Computed values

[PET-OMat-S (machine-learned potential)] InAlN2 (R-3m), +2% biaxial strain in the (0001) plane, other dimensions held: strain energy per atom = 12.71 meV per atom, mean biaxial stress (tension positive) = 9.056 GPa
[DFT (LDA)] Rb₄I₃F (Pm3̄m): elastic Debye temperature θD = 131.4 K
[DFT-PBEsol] GeSi₃ (P4̄m2): GH = 59.21 GPa, Young's modulus E in the Hill approximation = 145.0 GPa, elastic stiffness c11 = 174.3 GPa, elastic stiffness c12 = 31.15 GPa, elastic stiffness c13 = 57.65 GPa
[PBEsol on HSE06 bands + SOC] zinc blende BP (F4̄3m), -1.2% uniaxial deformation along [111]: spherically averaged electron mobility μn (300 K) = 1173 cm²/Vs, electron mobility along the stress direction at 300 K = 1020 cm²/Vs, electron mobility μe at 300 K averaged over directions normal to the stress axis = 1250 cm²/Vs, one-third of the trace of the hole mobility tensor at 300 K = 2531 cm²/Vs, 300 K mobility of holes in the loading direction = 5465 cm²/Vs, average hole mobility perpendicular to the stress at 300 K = 1064 cm²/Vs; vs measured: unstrained BP (sphalerite, F-43m): hole mobility = 70 cm²/(V s) (300 K, low-temperature form); unstrained BP (zincblende, F-43m): electron mobility = 120 cm²/(V s) (300 K, drift mobility)
[MS2] MoTa (P4/nmm): calculated band gap = 0.00 eV
[B3LYP] AlScN₂ (P4/mmm), +2.4% uniaxial deformation along [110]: calculated smallest valence-to-conduction band gap at the same k-point = 2.300 eV
[DFT (r2SCAN)] TaMoC₂ (R3m): formation energy per atom = 0.08 eV atom⁻¹
[DFT-PBEsol] zinc blende BeTe, under an applied pressure of 2 GPa (remark: without LO-TO splitting): highest Γ-point phonon frequency = 497 cm⁻¹; vs measured: BeTe (F-43m): highest zone-centre phonon = 461 cm⁻¹ (film, Raman scattering)
[DFT (r2SCAN)] B2 CoAl (Pm-3m), +0.75% uniaxial strain along [110] (remark: doubtful): average Fermi velocity = 2.936 10⁵ m/s
[DFT (r2SCAN)] L12 ScPd3 (Pm-3m): mean density of states in a window of roughly ±0.2 eV centred on EF = 0.552 states/eV per atom, average Fermi velocity = 4.219 10⁵ m/s, Drude plasma energy ħω_p averaged over directions = 4.896 eV, ρ0λ averaged over transport directions = 11.87 10⁻¹⁶ Ω m²
[PET-OMAD-S (machine-learned potential)] In2BP3 (I-4m2): formation energy per atom = 0.04 eV atom⁻¹
[GW (G0W0@PBE)] dolomite CaMgC2O6 (R-3): calculated band gap = 8.33 eV